Calculated properties

Task: estimate the PET-OMAD-S (machine-learned potential) result for I at the Te position (next to 2 Hf and 1 Ta) in HfTaTe$_4$ in P2/m (substituted fraction x = 1/16) (remark: doubtful: it includes the strain energy of another functional's geometry).
Answer: substitution energy E$_{sub}$ -0.08 eV

Q: What does HSE06@PBE give for N at the O position (6-fold site) in hexagonal La$_2$O$_3$ in P-3m1 (1-in-18 doping, with +1% equibiaxial strain parallel to (0001)) (remark: doubtful)?
A: The M$_{tot}$ per cell is 1 μ_B.

Task: estimate the PBEsol result for O substituting for C in Zr4Al2CN in P-3m1 (1 in 4).
Answer: substitution energy E$_{sub}$ -3.76 eV

Q: What does HSE03 give for a cubic BAs(110) slab in F-43m (11.8 Å thick film)?
A: The calculated direct band gap is 1.806 eV.
As measured, bulk BAs (zinc blende, F-43m) has a smallest direct gap of 4.12 eV (300 K, spectroscopic ellipsometry).

Task: estimate the GW (G0W0@PBE) result for Ga$_2$Al$_2$P$_3$As in Cm.
Answer: calculated bandgap energy 2.06 eV

Task: estimate the PBE result for Fe at the Mo position in a sheet of MoSe$_2$ (14.3% Fe substitution).
Answer: M$_{tot}$ per cell 2 μ_B and maximum site-projected spin moment 1.523 μ_B

Task: estimate the PBEsol result for B$_6$As in R-3m.
Answer: a-axis length 6.126 Å, c 11.84 Å, density 3.620 g cm⁻³, average nearest-neighbor distance 1.781 Å and minimum nearest-neighbour distance 1.725 Å
Experiment gives it a = 6.16, c = 11.93 Å (rhombohedral) and a density of 3.58 g/cm³ (rhombohedral).

Q: What does PBEsol give for In at the Zn position in MgZnO$_2$ in Cm (-1.5% biaxial strain in the (10-10) plane (cubic {211}), 1 in 9 substituted)?
A: The a-axis length is 5.783 Å, the b lattice parameter is 3.186 Å, the c is 5.557 Å, the mean distance between the dopant and its 4 nearest neighbours is 2.097 Å and the volume change per atom is 1.638 %.

Task: estimate the PBE result for InGa$_2$Al$_2$PAs$_4$ in Cm.
Answer: density 4.401 g cm⁻³, average nearest-neighbor distance 2.467 Å, a-axis length 13.56 Å, b lattice parameter 4.084 Å, c 9.999 Å and conventional-cell β 119.5 degrees

Task: estimate the PBE result for Ta$_9$FeCoS$_6$ in P-6 (remark: doubtful).
Answer: E$_{form}$ -0.74 eV per atom

Q: What does PBE give for Bi at the Te position in PtSTe in P3m1 (substituted fraction x = 1/9)?
A: The N(E) within ~0.4 eV of E$_F$ is 0.273 states/eV per atom.

Q: What does PBEsol give for a 2D sheet of CdGeBr$_4$Cl$_2$?
A: The electron effective mass m* is 1.91 mₑ.

Task: estimate the LDA result for In$_4$Se$_3$S in Cm (remark: doubtful: the gap is so narrow that the bands may be inverted).
Answer: hole effective mass m$_h$* harmonically averaged over directions 0.077 mₑ

Q: What does optB88-vdW give for a 2D sheet of WSSe in Pm (layer number N = 1) (remark: doubtful)?
A: The electron affinity χ is 3.42 eV.

Q: What does vdW-DF give for VSe$_2$ in P-3m1?
A: The net magnetization is 0.19 μB per atom.

Q: What does PBE+D3(BJ) give for a neutral vacancy on the Ge sublattice in GeSiO$_4$ in Cmmm (pure-element reservoirs, 24-atom supercell) (remark: doubtful: it includes the strain energy of another functional's geometry)?
A: The ΔE$_f$ is 10.87 eV.

Q: What does PBE give for a (110)-oriented film of CoAl (ca. 8 Å thick, outermost aluminum exchanged for titanium)?
A: The N(E) within ~0.2 eV of E$_F$ is 0.933 states/eV per atom.

Task: estimate the PBE+D4 result for Cd3ZnS2Te2 in Cmm2.
Answer: electron effective mass m* 0.08 mₑ

Task: estimate the MACE-MPA-0 (machine-learned potential) result for N substituting for O (next to 2 Ru) in Sr2TiRuO6 in P4/mmm (1 in 24).
Answer: substitution energy E$_{sub}$ 2.35 eV

Q: What does PBE give for Zr substituting for Ti in TiCrCo4 in F-43m (1 in 4)?
A: The N(E) within ~0.4 eV of E$_F$ is 1.436 states/eV per atom, the DOS spin polarization near E$_F$ is -14.77 %, the M$_{tot}$ per cell is 30.53 μ_B and the maximum site-projected spin moment is 2.742 μ_B.

Q: What does PBE+D3(BJ) give for P at the Se position (site 4 of 4) in TaSSe in P3m1 (substituted fraction x = 1/12)?
A: The a-axis length is 3.362 Å, the c is 23.88 Å, the mean distance between the dopant and its 3 nearest neighbours is 2.468 Å and the volume change per atom is -1.749 %.

Task: estimate the PBE result for a neutral Ge antisite on the Ni site (next to 8 Ni and 4 Si) in Ni$_6$GeSi in P4/mmm (pure-element reservoirs, 32-atom supercell).
Answer: ΔE$_f$ 0.90 eV

Q: What does LDA give for a GaAlSb$_2$(11-20) slab in R3m (8.7 Å thick film)?
A: The electron affinity χ is 4.10 eV.

Task: estimate the LAK result for a neutral Ta-on-Lu antisite (site 1 of 2) in Lu2TaNbO8 in P2 (24-atom cell).
Answer: M$_{tot}$ per cell 2 μ_B and maximum site-projected spin moment 0.572 μ_B